{"compound": "ordered GaAs0.75P0.25", "space_group": "Cm", "method": "HSE06@PBE", "calculated largest Eg near the Fermi energy [eV]": 1.513, "calculated energy gap between occupied and unoccupied states [eV]": 1.513, "experiment": "GaAs0.75P0.25 (alloy, F-43m): band gap 1.72 eV (film, photoluminescence)"}
{"compound": "AuCuSn2", "space_group": "P-3m1", "method": "DFT (PBEsol)", "formation energy per atom [eV/atom]": -0.15}
{"compound": "Ruddlesden–Popper LiLaTiO4", "system": "(100) surface plane, t_film = 5.6 Å", "method": "HSE06+D3(BJ)-ATM", "E_vac − E_CBM [eV]": 2.10}
{"compound": "gamma-LiAlO2", "system": "(001) surface plane, t_film = 4.7 Å", "method": "SevenNet-0 (machine-learned potential)", "surface energy per unit area [J/m^2]": 1.54}
{"compound": "SnPbPBr", "space_group": "P2/m", "method": "DFT (r2SCAN)", "cell volume per atom [Å^3/atom]": 28.5}
{"compound": "InSb-I", "system": "(110) surface plane, t_film = 13.8 Å", "method": "hybrid DFT (HSE06)", "ionization energy [eV]": 4.89, "experiment": "ionisation energy 4.77 eV (single crystal, (110) face, photoelectric threshold)"}
{"compound": "L12 MnPt3", "space_group": "Pm-3m", "system": "(111) surface, 6.8 Å film", "method": "DFT (r2SCAN)", "remark": "doubtful: it includes the strain energy of another functional's geometry", "surface energy per unit area [J/m^2]": 1.81}
{"compound": "Cs2LiSbCl6", "space_group": "P4/mmm", "method": "HSE06@PBE", "calculated energy band gap [eV]": 1.63}